| Crystal | Space group | Case | observed | Functional | Volume [Å3/atom] |
|---|---|---|---|---|---|
| Cl12 Ga1 K4 Ta1 | R-3m | - | - | PET-MAD-S 1.6 (machine-learned potential) | 27.7 |
| Mo1 O5 P1 | P4/n | - | Mo1 O5 P1 (Cc): volume = 12.23 Å³/atom (300 K, diffraction) | MACE-MPA-0 (machine-learned potential) | 12.5 |
| A-La2O3 | - | +2% isotropic strain within the (0001) plane | unstrained La2O3 (Ia-3): volume = 18.62 Å³/atom (diffraction) | PBE | 16.9 |
| B2 ScRu | Pm-3m | -3% uniaxial deformation along [110] | unstrained ScRu (Pm-3m): volume = 16.43 Å³/atom (diffraction) | PBE | 16.4 |